{"formula": "Hf2Sn2N (hafnium tin nitride)", "sg": "P-3m1", "xc": "r2SCAN", "cell volume per atom [Å³ per atom]": 20}
{"formula": "Ta2O5 (tantalum oxide)", "sg": "Cmc2_1", "case": "spin-unpolarized", "xc": "r2SCAN", "cell volume per atom [Å³ per atom]": 12, "experiment": "Ta2O5 (Pmmm): volume 12.73 Å³/atom (diffraction)"}
{"formula": "K2Sc12Ge3P2S10", "sg": "C2/m", "xc": "r2SCAN", "cell volume per atom [Å³ per atom]": 21}
{"formula": "Ce2Ta4C5 (cerium tantalum carbide)", "sg": "C2/m", "xc": "r2SCAN", "cell volume per atom [Å³ per atom]": 14}
{"formula": "Ga8O11F2", "sg": "C2/m", "xc": "r²SCAN+rVV10", "cell volume per atom [Å³ per atom]": 11}
{"formula": "CsSm2AsS2", "sg": "P-3m1", "xc": "r²SCAN+rVV10", "cell volume per atom [Å³ per atom]": 29}
{"formula": "CeTh2C6", "sg": "C2/c", "xc": "r2SCAN", "cell volume per atom [Å³ per atom]": 16}
{"formula": "BiO2 (bismuth oxide)", "sg": "P2_1", "xc": "r2SCAN", "cell volume per atom [Å³ per atom]": 15, "experiment": "BiO2 (P21/m): volume 23.80 Å³/atom (298 K, diffraction)"}
{"formula": "Cu5O5N", "sg": "P-1", "xc": "r²SCAN+U+rVV10", "cell volume per atom [Å³ per atom]": 11}
{"formula": "Sc2HfGe4Se9", "sg": "P-1", "xc": "r²SCAN+rVV10", "cell volume per atom [Å³ per atom]": 24}
{"formula": "zircon-type YAsO4", "xc": "r2SCAN", "cell volume per atom [Å³ per atom]": 13, "experiment": "volume 12.40 Å³/atom (diffraction)"}
{"formula": "BaCuAu", "sg": "P63/mmc", "xc": "r2SCAN", "cell volume per atom [Å³ per atom]": 26}
{"formula": "K8Li4Ba3Ni3As6S6", "sg": "Pmma", "xc": "r2SCAN", "cell volume per atom [Å³ per atom]": 25}
{"formula": "BiSb4(N2)(N3)11", "sg": "P1", "xc": "r²SCAN+rVV10", "cell volume per atom [Å³ per atom]": 16}
{"formula": "HgCdTeSe", "sg": "R3m", "xc": "HSE06+D3", "cell volume per atom [Å³ per atom]": 31}
{"formula": "intermetallic BaSc4Ru2Pb", "sg": "Cmcm", "xc": "r²SCAN+rVV10", "cell volume per atom [Å³ per atom]": 24}
{"formula": "ErZnSi (erbium zinc silicide)", "sg": "P6_3/mmc", "xc": "r2SCAN", "cell volume per atom [Å³ per atom]": 19}
{"formula": "Ca2NiHfO6 (calcium nickel hafnium oxide)", "sg": "P2_1/c", "xc": "r2SCAN", "cell volume per atom [Å³ per atom]": 11}
{"formula": "RbSbOF4", "sg": "P4/m", "xc": "r²SCAN+rVV10", "cell volume per atom [Å³ per atom]": 17}
{"formula": "TlNb3O8 (thallium niobium oxide)", "sg": "Cmm2", "xc": "r2SCAN", "cell volume per atom [Å³ per atom]": 13}
{"formula": "CuTe2O4Br", "sg": "Pca2_1", "xc": "r²SCAN+rVV10", "cell volume per atom [Å³ per atom]": 17}
{"formula": "BiInO2F2", "sg": "P2/c", "xc": "r²SCAN+rVV10", "cell volume per atom [Å³ per atom]": 14}
{"formula": "YBO3", "sg": "R-3c", "xc": "PBEsol", "cell volume per atom [Å³ per atom]": 12, "experiment": "YBO3 (Cmcm): volume 10.89 Å³/atom (diffraction)"}
{"formula": "PdTi4Te8 (palladium titanium telluride)", "sg": "P-3m1", "xc": "r2SCAN", "cell volume per atom [Å³ per atom]": 27}
{"formula": "TiSiSe", "sg": "P4/nmm", "xc": "r2SCAN", "cell volume per atom [Å³ per atom]": 18}
{"formula": "2H-CrS2", "xc": "r²SCAN+rVV10", "cell volume per atom [Å³ per atom]": 17}
{"formula": "Ba8Sn3Sb4O24", "sg": "Cmmm", "xc": "r2SCAN", "cell volume per atom [Å³ per atom]": 14}
{"formula": "BeGaAl2GeN5", "sg": "C222_1", "xc": "r2SCAN", "cell volume per atom [Å³ per atom]": 10}
{"formula": "CdIn32Sn8S31 (cadmium indium tin sulfide)", "sg": "P1", "xc": "HSEsol", "cell volume per atom [Å³ per atom]": 26}
{"formula": "AgIn5Hf2(BO3)8", "sg": "P6_3/m", "xc": "r2SCAN", "cell volume per atom [Å³ per atom]": 11}
{"formula": "Fe13Pt3", "sg": "Amm2", "xc": "r2SCAN", "cell volume per atom [Å³ per atom]": 13}
{"formula": "Nb3GaSi5 (niobium gallium silicide)", "sg": "P3_121", "xc": "r2SCAN", "cell volume per atom [Å³ per atom]": 15}